Calculated properties

Hartree-Fock+SOC run on Mg2TiO4 (C2/m, #12), at the lattice parameters of Mg2HfO4 finished: calculated band gap = 13.01 eV
PBEsol0 run on CsSnBr3 (I4/mcm) finished: volume = 37.8 Å3/atom
DFT-PBEsol run on Li2ZnSiS4 (Pmn2_1, #31) finished: static dielectric constant ε_0 = 7.4
DFT (r2SCAN) run on rock-salt MgSe (Fm-3m), -4.5% uniaxial strain along [111] finished: energy difference ΔE with respect to the unstrained lattice = 15.40 meV atom⁻¹, uniaxial stress (tension positive) = -5.283 GPa
r2SCAN+D3(BJ) run on NSe2O (P-1, #2) (remark: doubtful: two programs disagree under rVV10) finished: c-axis length = 10.38 Å
DFT (r2SCAN) run on AuIn2 (Fm-3m, #225), -0.5% (110) biaxial strain finished: crystallographic density D_x = 9.992 g cm⁻³, mean NN distance = 2.840 Å, shortest center-to-vertex distance in the In coordination polyhedron = 2.840 Å, distance from In to its farthest first-shell neighbor = 2.850 Å, lattice strain perpendicular to the (110) planes = 0.768 % [experiment: unstrained AuIn2 (Fm-3m): density 10.3 g/cm³]
hybrid DFT (HSE06) run on GaPOTeSe2 (P1, #1) finished: formation energy from the elements = -0.65 eV atom⁻¹
DFT (r2SCAN) run on GaIn3As2PSb (Pm, #6) finished: volume = 28.0 Å3/atom
DFT (r2SCAN) run on CaPtLi2 (P4/mmm, #123), at the lattice parameters of CaPtAu2 finished: mean NN distance = 2.952 Å, Li-site bond length averaged over the 12 nearest neighbours = 2.956 Å
PBE0 run on In3Al2P3As2 (R3m), at 1.5 GPa (remark: without LO-TO splitting) finished: ω_max(Γ) = 453 cm-1
DFT (r2SCAN) run on TaHfMoRh (P4mm), on the lattice of TaNbMoRh (remark: doubtful) finished: average Fermi velocity = 3.397 10⁵ m/s
TPSS run on KNbS2 (P6_3/mmc, #194) finished: calculated minimum direct energy gap = 1.313 eV
GW (G₀W₀@PBE) run on L10 VIr, +1% (100) biaxial strain finished: density of states N(E) averaged over approximately E_F ± 0.2 eV = 0.969 states/eV per atom, average Fermi velocity = 4.618 10⁵ m/s
DFT-PBEsol run on TiRuGe (P-62m) finished: C33 = 250.0 GPa, C44 = 92.31 GPa, ν_VRH = 0.319, longitudinal wave velocity of the polycrystalline aggregate = 6.134 km s⁻¹, v_t (polycrystal) = 3.161 km s⁻¹, elastic Debye temperature θ_D = 430.3 K
DFT (LDA) run on Al2BAs2Sb (Imm2, #44), at the lattice parameters of Ga2BAs2Sb finished: calculated minimum direct energy gap = 1.424 eV
DFT (LDA) run on MgPbP2 (I-42d) finished: elastic Debye temperature θ_D = 248.8 K
DFT (r2SCAN) run on Y4Ir3Pd (P4/mmm, #123) finished: crystallographic density D_x = 10.65 g cm⁻³, mean NN distance = 2.968 Å, lattice parameter a = 4.803 Å, c-axis length = 7.017 Å, Ir-site bond length averaged over the 8 nearest neighbours = 2.970 Å
SevenNet-l3i5+D3(BJ) (machine-learned potential) run on ZnSiN2 (R3m, #160), at a pressure of 20 GPa finished: volume = 9.6 Å3/atom
DFT-PBEsol run on TaZr2TiN4 (Pmm2, #25) finished: formation energy from the elements = -1.69 eV atom⁻¹
DFT-PBEsol run on RbMgSbI6 (P312), at 2 GPa finished: mean clamped-ion dielectric constant = 5.170, direction-averaged n(0) = 2.274, birefringence (n_e − n_o) = -0.166
HISS run on TiAg (Pmma, #51) (remark: doubtful) finished: volume = 17.6 Å3/atom [experiment: TiAg (P4/mmm): volume 17.17 Å³/atom (diffraction)]
PET-OMAD-S (machine-learned potential) run on Cd3Zn2Se2Te3 (R3m) finished: C44 = 15.49 GPa, ν_VRH = 0.339, longitudinal wave velocity of the polycrystalline aggregate = 3.484 km s⁻¹, v_t (polycrystal) = 1.719 km s⁻¹, elastic Debye temperature θ_D = 186.4 K
TASK run on CaTiN2 (P4/nmm, #129) finished: calculated minimum direct energy gap = 1.496 eV
HISS run on Zr2InAl (P4/mmm, #123), -0.5% (100) biaxial strain finished: frequency of the lowest Γ-point optical mode (negative values denote imaginary frequencies) = 107.1 cm-1